Simulation summary

PbSiO₃ [#221], in the PbGeO₃ lattice; HSEsol; theoretical Eg 2.10 eV
carrollite (CuCo₂S₄); GGA-PBE; V/N 15.2 Å³/atom; vs lab value: volume 15.14 Å³/atom (diffraction)
wurtzite GaAs; GLLB-SC; harmonic mean of the directional hole effective masses 0.126 m_e; vs lab value: GaAs (phase not stated): hole mass 0.082 m_e (smallest effective mass)
D022 VPd3 [I4/mmm], +2.4% biaxial strain in the (001) plane; MEAM (force field); strain energy 6.665 meV atom⁻¹; avg. in-plane stress (+ = tension) 3.450 GPa